| Crystal | Space group | Case | Functional | Result | experiment |
|---|---|---|---|---|---|
| rhombohedral Ni2Co3Si10 | R-3m | (11-20)-plane biaxial strain: -1.5% | GFN1-xTB (tight binding) | E_strain 3.928 meV/atom; avg. in-plane stress (+ = tension) -3.122 GPa | - |
| rhombohedral HfZnO3 | R3c | under +4.5% shear between [11-20] and [0001] | PBE0@PBE | calculated minimum direct energy gap 6.193 eV | - |
| orthorhombic Mn2PbSeTe2 | Imm2 | - | r2SCAN | hole effective mass (harmonic mean over directions) 0.514 m_e; largest local spin magnetic moment μ_spin 4.449 μB | - |
| thortveitite-type In2Si2O7 | - | +2.4% [100] uniaxial strain | PBE+D3 | E_strain 4.156 meV/atom; applied uniaxial stress (σ > 0 for tension) 4.434 GPa | - |
| MnFe | P4/mmm | +0.8% uniaxial strain along [001] | MACE-MPA-0 (machine-learned potential) | volume per atom 11 Å³ per atom | - |
| AuTe2I | Pmma | -3% biaxial strain in the (010) plane | r2SCAN | volume per atom 31 Å³ per atom | unstrained AuTe2I (Pmma): volume 30.24 Å³/atom (diffraction) |
| orthorhombic ordered Sr0.5Ca0.5O | Pnma | - | PBE | hole effective mass (harmonic mean over directions) 1.311 m_e | - |
| In2AlN3 | P-3m1 | - | PBEsol | hole effective mass (harmonic mean over directions) 0.636 m_e | - |